{"formula": "InAl3BAs5", "sg": "R3m", "case": "(11-20) slab, 3.9 Å thick", "xc": "TASK", "calculated VBM–CBM gap [eV]": 2.4}
{"formula": "MoCoGe4", "sg": "Pmc21", "case": "(110) slab, 9.5 Å thick", "xc": "HISS", "calculated VBM–CBM gap [eV]": 0.0}
{"formula": "WRh2", "sg": "I41/amd", "case": "(001) surface, 22.9 Å film", "xc": "PBEsol", "calculated VBM–CBM gap [eV]": 0.0}
{"formula": "TiPd2Zn3", "sg": "P4mm", "case": "(110) slab, 6.7 Å thick", "xc": "r2SCAN", "calculated VBM–CBM gap [eV]": 0.0}
{"formula": "Y2SnN", "sg": "P63/mmc", "case": "(11-20) slab, 8.7 Å thick", "xc": "PBEsol", "calculated VBM–CBM gap [eV]": 0.0}
{"formula": "Pd4AgSn", "sg": "C2/m", "case": "(100) slab, 12.6 Å thick", "xc": "PBEsol", "calculated VBM–CBM gap [eV]": 0.0}
{"formula": "SrCa4Au2", "case": "(001) surface slab, ~8 Å thick, indexed on the ordered crystal's axes, outermost Ca replaced by Mg", "xc": "PBEsol", "calculated VBM–CBM gap [eV]": 0.0}
{"formula": "Tl2LiAgI2Cl2", "sg": "Pmm2", "xc": "HSE06", "calculated VBM–CBM gap [eV]": 2.8}
{"formula": "Rb3Bi", "case": "(110) surface slab, around 10 angstroms thick, outermost rubidium swapped out for sodium", "xc": "LDA", "calculated VBM–CBM gap [eV]": 0.0}
{"formula": "ScNbSi", "sg": "P4/nmm", "xc": "HSE06", "calculated VBM–CBM gap [eV]": 0.0}
{"formula": "CeNbO4", "sg": "C2/c", "xc": "r2SCAN", "calculated VBM–CBM gap [eV]": 0.0, "expt.": "band gap 3.25 eV (monoclinic fergusonite, powder, 300 K, diffuse reflectance)"}
{"formula": "La6In2Sb", "case": "(10-10) surface slab, ~8 Å thick, indexed on the ordered crystal's axes, outermost In replaced by Al", "xc": "PBEsol+SOC", "calculated VBM–CBM gap [eV]": 0.0}
{"formula": "TiAl", "sg": "R-3m", "xc": "v2-sregTM", "calculated VBM–CBM gap [eV]": 0.0, "expt.": "TiAl (phase not stated): band gap 0 eV (metallic, no gap)"}
{"formula": "BaCaPt", "sg": "P4/nmm", "case": "(100) slab, 11.8 Å thick", "xc": "r²SCAN+rVV10", "calculated VBM–CBM gap [eV]": 0.0}
{"formula": "K3NaAg2SbBi", "sg": "Pm", "xc": "HSEsol", "calculated VBM–CBM gap [eV]": 1.3}
{"formula": "Sc3Zr2N4", "sg": "R-3m", "case": "(10-11) slab, 11.0 Å thick", "xc": "HISS", "calculated VBM–CBM gap [eV]": 0.0}
{"formula": "Hf2CoAu", "sg": "P21/m", "case": "(010) slab, 8.3 Å thick", "xc": "HSEsol", "calculated VBM–CBM gap [eV]": 0.0}
{"formula": "Hf3Ta3W2C8", "sg": "P2/m", "xc": "HISS+SOC", "calculated VBM–CBM gap [eV]": 0.0}
{"formula": "La5RuSn2", "sg": "Pbam", "xc": "HSE06", "calculated VBM–CBM gap [eV]": 0.0}
{"formula": "TaNb3Mo", "sg": "P-1", "xc": "r2SCAN", "calculated VBM–CBM gap [eV]": 0.0}
{"formula": "Sn2SSe3", "sg": "R-3m", "xc": "HSEsol", "calculated VBM–CBM gap [eV]": 1.1}
{"formula": "Hf2TaSe6", "sg": "R-3", "case": "nanosheet, 3-layer stack", "xc": "HSE06+D3(BJ)", "calculated VBM–CBM gap [eV]": 0.0}
{"formula": "Ca2ZnNBi", "sg": "P4/mmm", "xc": "sX-LDA", "calculated VBM–CBM gap [eV]": 0.0}
{"formula": "PtTe", "sg": "P63/mmc", "xc": "HSE06", "calculated VBM–CBM gap [eV]": 0.0, "expt.": "PtTe (R-3m): band gap 0 eV (a metal, no gap)"}